Calculated properties

CuGa3As2Te2 (P-4m2, no. 115) by PET-MAD-S 1.6 (machine-learned potential) => c44 42.13 GPa, νH 0.262, isotropic aggregate VP 4.194 km s⁻¹, polycrystalline transverse sound velocity 2.382 km s⁻¹, θD from elastic constants 269.3 K
TiCr2 (Fd-3m) by DFT-PBEsol => ΔHf -0.12 eV atom⁻¹
La5Te (P4/mmm, no. 123), lattice fixed to that of Y5Te by hybrid DFT (HSE06) => density of states N(E) averaged over approximately EF ± 0.2 eV 0.849 states/eV per atom
Ag2La2ON3 (Pm, no. 6) by SevenNet-l3i5 (machine-learned potential) => shear modulus (VRH average) 22.35 GPa, modulus of elasticity (Hill average) 61.38 GPa, νH 0.373, isotropic aggregate VP 3.871 km s⁻¹, polycrystalline transverse sound velocity 1.742 km s⁻¹, θD from elastic constants 234.4 K
Fe2RuCo3Ga6 (C2/m, no. 12) by DFT (r2SCAN) (remark: doubtful) => density of states N(E) averaged over approximately EF ± 0.4 eV 0.452 states/eV per atom, max. Γ phonon freq. (computed cell) 293.6 1/cm, maximum site-projected spin moment 2.316 μB
MoTe2 (molybdenum ditelluride) (P-6m2, no. 187), under biaxial strain of +1% in the (0001) plane by rev-vdW-DF2 => strain-induced change in total energy 2.242 meV per atom, average in-plane normal stress (+ tensile, − compressive) 1.312 GPa
V4Nb3 (I4/mmm, no. 139) by DFT (r2SCAN) (remark: without LO-TO splitting) => highest Γ-point phonon frequency 249 1/cm
HfZr2Pt3Zn3 (Amm2, no. 38) by DFT (r2SCAN) => a 3.516 Å, unit cell dimension b 12.35 Å, c 7.163 Å, D_calc 12.20 g/cm³, average nearest-neighbor distance 2.674 Å
Co9Al2Ga (Immm) by SevenNet-0 (machine-learned potential) => ΔHf -0.22 eV atom⁻¹
V3O4 (I4/mmm) by DFT-PBEsol (remark: doubtful) => magnetization M 0.13 μ_B/atom
ordered Si0.5Ge0.5 (Pmma, no. 51), pressure: 1 GPa by GFN1-xTB (tight binding) => atomic volume 22.8 Å³ per atom
Na2RbRhCl6 (R3) by r2SCAN+D3(BJ) => atomic volume 26.1 Å³ per atom
In2AlNAs2 (P3m1) by DFT-PBEsol => frequency of the lowest Γ-point optical mode (negative values denote imaginary frequencies) 36.53 1/cm
Mg6PdIn2 (P-62m, no. 189) by DFT-PBEsol => density of states N(E) averaged over approximately EF ± 0.2 eV 0.345 states/eV per atom
SnAuAgIn (I-4m2, no. 119) by MACE-MPA-0 (machine-learned potential) => frequency of the lowest Γ-point optical mode (negative values denote imaginary frequencies) 33.65 1/cm
Cu2Ga2Se3S (C2, no. 5) by DFT-PBEsol => isotropic aggregate VP 4.681 km s⁻¹, polycrystalline transverse sound velocity 2.457 km s⁻¹, θD from elastic constants 298.3 K
CsLiS (P-6m2, no. 187) by DFT-PBEsol => electron band mass 0.33 m_0
V2MoTe6 (C2/m, no. 12), -0.75% strain applied along the [010] axis by HSE06+D3(BJ) => strain-induced change in total energy 0.575 meV per atom, σ_uniaxial (tensile > 0) -1.017 GPa
SrAgNiZn (R3m), on the lattice of SrIrNiZn by MS2 => density of states N(E) averaged over approximately EF ± 0.2 eV 0.471 states/eV per atom, mean magnitude of the group velocity on the Fermi surface 4.928 10⁵ m/s
K2AlGaTe4 (I-42m) by hybrid DFT (HSE06) => θD from elastic constants 169.9 K
ordered Ga0.6Al0.4N (I-4m2, no. 119), pressure: 4 GPa by hybrid DFT (HSE06) => calculated minimum direct band gap 3.951 eV; vs observed: Ga0.6Al0.4N (alloy, wurtzite, P63mc): band gap 4.22 eV (film, 295 K, optical transmission)
Ag2SiS3 (Cc, no. 9), uniaxial ε_[010] = -3%, ε⊥ = 0 by DFT-PBEsol (remark: without LO-TO splitting) => highest Γ-point phonon frequency 577 1/cm
Ti2PdTe3Se3 (R3, no. 146) by DFT (r2SCAN) (remark: doubtful: it includes the strain energy of another functional's geometry) => ΔHf -0.80 eV atom⁻¹
SrIr5 (P6/mmm, no. 191) by DFT (r2SCAN) (remark: without LO-TO splitting) => highest Γ-point phonon frequency 184 1/cm